Calculated properties

r²SCAN gives FeAg2NaO3 in #136 a net magnetic moment of 0.00 μB/atom. LDA predicts that TiCrCN in #160 (-3% isotropic strain within the (0001) plane) (remark: doubtful) has a net magnetic moment of 0.00 μB/atom. r²SCAN predicts that Ag2NiPd in #47 (-0.8% isotropic strain within the (010) plane) has a net magnetic moment of 0.20 μB/atom. PBEsol+U predicts that ZnCoTe2 in #115 (+1.5% isotropic strain within the (001) plane) has a net magnetic moment of 0.00 μB/atom. PBE predicts that an ultrathin sheet of MnBr2 has a net magnetic moment of 1.67 μB/atom. PBE predicts that VZrF6 in #225 has a net magnetic moment of 0.38 μB/atom. PBEsol predicts that rutile VO2 in P42/mnm has a net magnetic moment of 0.33 μB/atom. WC gives FeSb in #194 (magnetic moments reversed on every other (0001) plane) a net magnetic moment of 0.00 μB/atom. r²SCAN gives TbAs in Fm-3m (remark: doubtful: the cell isn't fully relaxed) a net magnetic moment of 3.00 μB/atom. LAK gives CaCu5-type Co5Gd (uniaxial strain ∥ [0001]: -4.5%, transverse dimensions constant) a net magnetic moment of 2.53 μB/atom. Experimentally, unstrained Co5Gd (CaCu5 type, P6/mmm) has a saturation moment per atom of 0.267 μB. LAK predicts that FeCrBr4 in #8 has a net magnetic moment of 1.33 μB/atom. PBEsol predicts that CaCu5-type Co5La (+2.4% isotropic strain within the (11-20) plane) has a net magnetic moment of 1.13 μB/atom. Experimentally, unstrained Co5La (CaCu5 type, P6/mmm) has a saturation moment per atom of 1.18 μB. PBE gives FePd3 in Pm-3m (on the lattice of FeCo3) a net magnetic moment of 0.96 μB/atom. Experiment gives unstrained FePd3 (phase not stated) a saturation moment per atom of 1.09 μB (atomically ordered, extrapolated to 0 K and infinite field, magnetic induction). PBE gives FeNi in #187 (strained +4.5% in shear between [1-100] and [0001]) a net magnetic moment of 1.55 μB/atom. Experimentally, unstrained Fe0.5Ni0.5 (alloy, Fm-3m) has a saturation moment per atom of 1.65 μB (magnetisation). PBE predicts that tau-AlMn in #123 has a net magnetic moment of 1.17 μB/atom. r²SCAN predicts that Cr2YCsO6 in #123 has a net magnetic moment of 0.40 μB/atom. AM05 predicts that Cu3Co5 in #187 (-2.4% isotropic strain within the (0001) plane) has a net magnetic moment of 1.00 μB/atom. PBE predicts that PtFe3Na3O8 in #166 (lattice parameters set to Na3Fe3NiO8 values) has a net magnetic moment of 0.94 μB/atom. PBE predicts that FeLiP2O7 in #4 (uniaxial strain ∥ [001]: -3%, transverse dimensions constant) (remark: not the ground state) has a net magnetic moment of 0.45 μB/atom. PBE gives ZnMnCl2Br2 in #12 (lattice parameters set to MnNiCl2Br2 values) a net magnetic moment of 0.83 μB/atom. r²SCAN0 gives CoCl2 in #12 (remark: not the ground state) a net magnetic moment of 0.00 μB/atom. r²SCAN gives Mg2Ta2VO8 in C2/c a net magnetic moment of 0.00 μB/atom. PBE gives BiPd2Fe3As in #227 a net magnetic moment of 1.10 μB/atom. PBEsol predicts that CrKO2 in #12 (-1% isotropic strain within the (100) plane) has a net magnetic moment of 0.00 μB/atom.